DFT results

| compound | space group | case | method | remark | result | experimental value |
|---|---|---|---|---|---|---|
| MoSTe | - | neutral Mo vacancy in a sheet, under +1% of biaxial strain in its plane, 36-atom cell, from the pure elements | PBE | doubtful | formation energy E_f 4.57 eV | - |
| fcc Au(111) slab | - | 7.1 Å thick film | PBEsol | - | density of electronic states g(E) within roughly 0.2 eV on either side of the Fermi level 0.317 states/eV per atom | - |
| wurtzite AlN | P6_3mc, hexagonal | +2.4% biaxial strain in the (0001) plane | r2SCAN | - | computed widest gap in the density of states around EF 4.309 eV; computed E_LUMO − E_HOMO 4.309 eV | unstrained AlN (hexagonal, P63mc): band gap = 6.28 eV (0 K) |
| monoclinic ordered Ge0.8Si0.2(100) slab | C2/m, monoclinic | 11.6 Å film with H-terminated surfaces | WC | - | CBM depth below vacuum 3.66 eV | - |
| InGa3PSb3 | R3m | - | PW91 | - | density of electronic states g(E) within roughly 0.4 eV on either side of the Fermi level 0.059 states/eV per atom | - |
| ordered Ca0.25Sr0.75 | - | (111)-cut slab, ca. 14 Å thick, outermost calcium exchanged for yttrium | PBE | - | work function 2.67 eV | - |
| TaAsCl | R3m | sheet, 2 layers | LDA | doubtful | work function 5.23 eV | - |
| GeSi4C4Sn | R3m | B substituting for C (site 3 of 4), 8.33% B | r2SCAN | - | lattice parameter a 3.312 angstrom; c 42.19 angstrom; average distance from the impurity site to the 4 nearest atoms 1.999 angstrom; relative change in volume per atom 1.877 % | - |
| orthorhombic La2HfTiO7 | Imma, orthorhombic | - | PBEsol | - | mean nearest-neighbour (NN) distance of titanium for a coordination number of 6 1.987 angstrom | - |
| triclinic ordered Sb2Se0.5Te2.5 | P-1, triclinic | - | PBE+D3 | - | computed E_LUMO − E_HOMO 0.076 eV | - |
| orthorhombic Mg2Cu | Fddd, orthorhombic | - | r2SCAN | - | formation energy -0.10 eV per atom | formation enthalpy = -28.65 kJ/mol, or -0.09898 eV/atom (calorimetry) |
| bct Sn | I4/mmm, tetragonal | - | PBE | - | cell volume per atom 28.0 A^3/atom | volume = 29.51 Å³/atom (diffraction) |
| YNi | - | (001)-cut slab, thickness t ≈ 11 Å | PBE | - | work function 3.11 eV | - |
| trigonal PbSiN2 | P3m1, trigonal | free-standing 2D crystal, layer number N = 1 | PBE+D3(BJ) | doubtful | ionization energy 5.97 eV | - |
| hexagonal InS | P6_3/mmc, hexagonal | free-standing 2D crystal, thickness of 3 layers | PBE+D3(BJ) | - | CBM depth below vacuum 4.77 eV | - |
| NbMo2 | P-3m1 | - | PW91 | - | density of electronic states g(E) within roughly 0.2 eV on either side of the Fermi level 0.563 states/eV per atom | - |